Simulation summary

PET-OMat-S (machine-learned potential) gives the nickel thallium telluride NiTlTe in C2/m an average volume per atom of 25.9 Å³ per atom. optB86b-vdW gives C4H20B4Cl2N2O6 in P-1 (at 2 GPa) a computed Eg of 3.77 eV. r²SCAN predicts that Ru5NiSi6 in C2/m (+2% uniaxial strain along [010], other dimensions held) has a density of states within about 0.4 eV of the Fermi energy of 0.415 states/eV per atom, an energy difference ΔE with respect to the unstrained lattice of 5.082 meV per atom and a uniaxial stress (tension positive) of 6.791 GPa. v2-sregTM gives intermetallic MnFePtNi5 in Amm2 a density of states within about 0.2 eV of the Fermi energy of 0.574 states/eV per atom, a spin polarization P close to the Fermi level of -41.79 % and a largest atomic spin magnetic moment of 3.497 μB. rev-vdW-DF2 gives the indium gallium selenide In3GaSe4 in P3m1 (-1.6% uniaxial strain along [11-20]) (remark: doubtful: the gap is so narrow that the bands may be inverted) an effective mass of electrons of 0.06 m0. GGA-PBEsol gives H-type La2Si2O7 in P-1 (+1.6% uniaxial strain along [010], other dimensions held) a min. optical phonon freq. at Γ (imag. as negative) of 45.48 cm⁻¹, a mean high-frequency relative permittivity of 3.735 and a directionally averaged long-wavelength refractive index of 1.933. When unstrained La2Si2O7 (phase not stated) is measured, the refractive index is 1.752 (at 589 nm, least principal value). r²SCAN predicts that TiNiSi-type CoMnGe (+1.12% shear strain between [100] and [001]) has a computed Eg of 0.00 eV. r²SCAN predicts that the hafnium zirconium palladium germanide Hf3ZrPd4Ge4 in Pm (+0.5% biaxial strain in the (001) plane) has an average volume per atom of 17.0 Å³ per atom. r²SCAN gives NbZrCN in Pmma an average volume per atom of 11.7 Å³ per atom. HSE gives ilmenite-type magnesium metatitanate (R-3 order with 25% unlike pairs) an a-axis lattice constant of 5.043 Å, a lattice constant c of 13.87 Å, a calculated density of 3.920 g/cm3 and a mean nearest-neighbour distance of 1.898 Å. As measured, MgTiO3 (geikielite, ilmenite type, R-3) has a density of 3.896 g/cm³ (299 K, X-ray diffraction). As measured, MgTiO3 (ilmenite, R-3) has a = 5.054, c = 13.898 Å (ceramic, hexagonal setting, X-ray diffraction). HSE predicts that cobalt hexafluorozirconate in I4/m has a magnetic moment of 0.38 Bohr magnetons per atom. GW (G₀W₀@PBEsol) gives the barium lanthanum oxide Ba2La2O5 in P2_1/c (-0.75% biaxial strain in the (001) plane) (remark: doubtful: the step to a band edge, which was taken from another method's bands, may not hold here) a computed Eg of 5.45 eV.